Computed values

formula & space group & functional & result & experiment \\
\hline
monoclinic Hg$_{4}$TaCl$_{6}$ & C2/m, #12 & r2SCAN+rVV10 & lowest of the three principal plasma energies 0.30 eV; fraction of incident solar radiation absorbed by a flat surface 58 %; localized surface plasmon resonance quality factor −ε$_{1}$/ε$_{2}$ at 633 nm 0.00; reflectivity at 633 nm 46 %; daylight transmittance at a film thickness of 10 nm 72 %; reflectance difference between polarizations at 633 nm 69 points & - \\
Rb6W2MoO12 & C2/m & DFT-r2SCAN & net spin moment 0.00 Bohr magnetons per atom & - \\
orthorhombic K$_{2}$BeTe$_{2}$ & Ibam, #72 & r2SCAN+rVV10 & V/N 32.3 Å³ per atom & - \\
tetragonal SrCd$_{2}$Ge$_{2}$ & I4/mmm, #139 & DFT-r2SCAN & V/N 23.9 Å³ per atom & volume 24.18 Å³/atom (diffraction) \\
rhombohedral Ba$_{3}$Ca$_{4}$Pt & R$\bar{3}$m, #166 & DFT-PBEsol & heat of formation -0.17 eV/atom & - \\
tetragonal ordered Ba$_{0.5}$Ca$_{0.5}$LuF$_{5}$ & I4/mmm, #139 & r2SCAN, of the electrons alone, at long wavelengths & optical refractive index 1.564; double refraction 0.010 & - \\
hexagonal RbAs$_{4}$O$_{6}$Br & P6/mmm, #191 & r2SCAN+rVV10 & V/N 18.0 Å³ per atom & - \\
triclinic Rb$_{3}$TaO$_{4}$ & P$\bar{1}$, #2 & DFT-HSE06 & calculated direct band gap 5.29 eV & - \\
orthorhombic Cs$_{2}$PtGe & Cmcm, #63 & r2SCAN+rVV10, from the Fermi surface & mean plasma energy ħω_p 1.38 eV & - \\
orthorhombic LaTc$_{4}$Si$_{2}$ & Cmmm, #65 & DFT-r2SCAN & V/N 17.2 Å³ per atom & - \\
NaLiCu2Te2 & P-4m2 & DFT-HSE06 & net spin moment 0.00 Bohr magnetons per atom & - \\
orthorhombic CsInSiS$_{4}$ & I222, #23 & r2SCAN+rVV10 & V/N 31.0 Å³ per atom & - \\
Zr3Nb6Ge2C7 & P-3m1 & DFT-r2SCAN & ρ 7.43 g/cm³; E$_{compound}$ − E$_{competing}$ phases 24 meV per atom; E$_{coh}$ 7.23 eV/atom; total density of states (TDOS) at E$_{F}$ 0.34 per eV per atom & - \\
tetragonal La$_{3}$Th & I4/mmm, #139 & r2SCAN+rVV10 & V/N 34.0 Å³ per atom & - \\
monoclinic CuAsTe & P2$_{1}$/m, #11 & DFT-r2SCAN & hyperbolic bandwidth 1.32 eV; C* (CIE L*C*h) 5; lightness in CIE L*a*b* colour space 63; color coordinate a* 0.00; b* -5; lowest of the three principal plasma energies 0.38 eV & - \\
monoclinic Li$_{2}$SnO$_{3}$ & C2/c, #15 & DFT-r2SCAN & hole effective mass in the heaviest direction 10.08 mₑ; energy separation between the highest and second-highest valence bands at the VBM k-point 0.22 eV; smallest vertical gap to the next band up among states near the conduction band edge 3.89 eV; minimum energy spacing between the highest and second-highest valence bands near the band edge 0.09 eV; magnitude of the exchange splitting of the conduction band edge 0.00 eV; depth of the highest opposite-spin valence state below the valence band maximum 0.00 eV & - \\